DFT results

When AuIn2 in Fm-3m, no. 225 is calculated with DFT-HSE06, the average DOS within approximately ±0.4 eV of the Fermi level is 0.302 states/eV per atom. We ran DFT-r2SCAN on ferroelectric RDP (RbH2PO4) and found that its a-axis length is 10.73 Å, its lattice parameter b is 10.89 Å and its lattice parameter c is 7.279 Å. When it is measured, a = 10.672, b = 10.8, c = 7.242 Å (diffraction, on the paper's own axes). We ran DFT-HSE06 on a (001) slab of TaNbN in P2_1/m, no. 11 (10.8 Å film) and found that its WF is 3.65 eV. When neutral V_Pt (next to 1 Nb and 11 Pt) in NbPt8 in I4/mmm, no. 139 (27-atom cell) is calculated with HISS, the average DOS within approximately ±0.4 eV of the Fermi level is 0.569 states/eV per atom. We ran DFT-r2SCAN on neutral V_Ga (site 4 of 5) in Ga5AlAs3Sb3 in Cm, no. 8 (36-atom cell, from the pure elements) and found that its formation enthalpy is 3.11 eV. When Cu_Sn in LiNbO3-type ZnSnO3 (1 in 8) is calculated with DFT-HSE06, the calculated highest occupied to lowest unoccupied eigenvalue gap is 0.000 eV, the total magnetization of the cell is 1 μB and the largest atomic spin magnetic moment is 1.084 μB. We ran DFT (LDA) on ZrGeO4 in I41/amd and found that its direction-averaged hole mass mh (harmonic mean) is 2.232 mₑ and its highest phonon frequency at q = 0 for the cell used in the calculation is 901.0 cm⁻¹. We ran DFT-HSE06 on Mg5MnS6 in C2/m, no. 12 and found that its formation energy is -1.52 eV per atom. When a (10-10) slab of PtCu4Ga in P-3m1, no. 164 (3.6 Å film) is calculated with DFT-r2SCAN, the mean distance to the closest neighbouring atom is 2.398 Å, the height difference between the highest and lowest nuclei in the film is 2.465 Å and the closest atom–atom distance is 2.332 Å. When the (101) surface of Ti6CSb2 in Fm-3m (4.8 Å film) is calculated with HISS (remark: doubtful), the calculated E_gap is 0.46 eV. We ran r2SCAN+D3(BJ) on Ge substituting for As (5-fold site) in As2S3 in Pnma (6.25% Ge) (remark: doubtful: the cells may differ in a second way, such as a distortion that only some of them made, so their differences needn't come from the stated change) and found that its calculated widest band gap in the vicinity of the Fermi level is 0.434 eV and its calculated highest occupied to lowest unoccupied eigenvalue gap is 0.301 eV. When undoped As2S3 (amorphous) is measured, the optical gap is 2.32 eV (Tauc plot). When neutral Al_As (site 2 of 2) in Al7As4Sb3 in Imm2, no. 44 (28-atom cell, from the pure elements) is calculated with PBEsol+D3(BJ) (remark: doubtful: it includes the strain energy of another functional's geometry), the formation enthalpy is 3.29 eV.